crystal & symmetry & case & theory & remark & theoretical band gap E$_{g}$ [eV] & observed \\
\hline
Ti$_{2}$VAu & #123 & - & WC & - & 0.00 & - \\
Cd$_{2}$AgInS$_{4}$ & #8 & lattice fixed to that of Mg$_{2}$AgInS$_{4}$ & r²SCAN & - & 0.70 & - \\
InGeGaTe$_{3}$ & #5 & - & HSE & - & 0.00 & - \\
CaMgS$_{2}$ & #123 & +1.2% (001) biaxial strain & HSE & - & 3.10 & - \\
SiGe & P63mc & - & QSGW & - & 1.26 & Si0.5Ge0.5 (alloy, amorphous): optical gap 1.45 eV (film, hydrogenated a-Si,Ge:H, about 50 at.% Ge, glow discharge, Tauc plot) \\
Zr$_{5}$Ni$_{3}$ & #123 & - & WC & - & 0.00 & - \\
monoclinic C$_{2}$MnN$_{2}$SSe & No. 8 & - & r²SCAN+rVV10 & not the ground state & 1.69 & - \\
Cu$_{4}$ZnAl & #12 & -0.75% (100) biaxial strain & GGA-PBEsol & - & 0.00 & - \\
PbS$_{2}$ & #136 & - & LDA & - & 0.00 & - \\
CdZn$_{7}$Se$_{2}$Te$_{6}$ & #25 & +1.6% (010) biaxial strain & HSEsol & - & 1.61 & - \\
Ba$_{2}$Sr$_{2}$P$_{2}$O & #139 & ε$_{biax}$ = +2% in the (001) plane, all other strains zero & rSCAN & - & 0.94 & - \\
La2H2ClI3 & P3m1 & on the lattice of Y2H2ClI3 & r²SCAN+D3(BJ) & - & 3.11 & - \\
GaAl$_{2}$N$_{3}$ & #139 & -0.8% (001) biaxial strain & r²SCAN & - & 3.26 & GaAl2N3 (alloy, P63mc): band gap 4.87 eV (film, optical transmittance and reflectance) \\
scheelite-type LuVO4 & I41/a & - & GGA-PBEsol & - & 2.50 & LuVO4 (I41/amd): band gap 3.8 eV (single crystal) \\
Ca$_{4}$AsS$_{2}$Cl & #139 & - & GGA-PBEsol & - & 1.21 & - \\
ScZrTi$_{2}$Bi$_{2}$ & #107 & - & PBEsol+DMFT & - & 0.00 & - \\
NaAsS$_{2}$ & #9 & - & HSE & - & 2.34 & NaAsS2 (P21/c): band gap 2.23 eV \\
CaMgSi$_{2}$P$_{4}$ & #82 & - & HSE & - & 2.00 & - \\
BSi$_{2}$P & #122 & - & r²SCAN50 & - & 2.95 & - \\
AlYZn4 & P6/mmm & - & r²SCAN & - & 0.00 & - \\
ScRhPtZn & #216 & - & LAK & - & 0.00 & - \\
Pb$_{3}$CdSe$_{4}$ & #12 & -1.5% (010) biaxial strain & GGA-PBEsol & - & 0.59 & - \\
ordered Mg$_{0.875}$Zn$_{0.125}$ & #187 & - & BEEF-vdW & - & 0.00 & - \\
RbKAuBi & P21/m & - & GGA-PBEsol & - & 0.91 & - \\